1. scandium sesquiselenide (space group P2₁/m): GGA-PBEsol (remark: doubtful) mean electron mass 0.68 electron masses
2. GeO2 (space group Pna21): r²SCAN volume 15.4 Å³ per atom [experiment: GeO2 (P42/mnm): volume 9.26 Å³/atom (diffraction)]
3. scandium indium lead bromide ScInPbBr₆ (space group P312): OFR2 volume 34.7 Å³ per atom
4. SrSi2-type barium silicide, -2% biaxial strain parallel to (111): DFT-LDA lowest optical phonon at the zone centre (negative if imaginary) 56.86 cm⁻¹
5. Zr-Ag-Cu compound ZrAgCu₄ (space group F4̄3m): AM05 density of states within about 0.2 eV of the Fermi level 0.556 states/eV per atom
6. Nb2VRh (space group P4/mmm), +4.5% biaxial strain in the (001) plane, other dimensions held: HSE lowest optical phonon at the zone centre (negative if imaginary) 38.56 cm⁻¹
7. molybdenum mononitride (space group P6₃/mmc), +0.5% [0001] uniaxial strain: HSE lowest optical phonon at the zone centre (negative if imaginary) 120.9 cm⁻¹
8. thortveitite-type YPS, +1.5% biaxial strain parallel to (100): r²SCAN volume 13.3 Å³ per atom [experiment: unstrained Y2Si2O7 (C2/m): volume 12.92 Å³/atom (280 K, diffraction)]
9. Pt₄AsP₆N (space group P1): PET-OMAD-S (machine-learned potential) energy of formation -0.54 eV per atom
10. Ti-V-Cu compound TiV₂Cu (space group F4̄3m): SevenNet-0 (machine-learned potential) energy of formation 0.05 eV per atom
11. Y2ScInN4 (space group Cmmm), -3% uniaxial strain along [010], other dimensions held: HSE theoretical band gap 1.80 eV
12. Ca2Pd2Ru2Si3Ge (space group C2): PET-OMat-S (machine-learned potential) transverse speed of sound in a polycrystal 3.183 km/s, elastic Debye temperature 405.5 K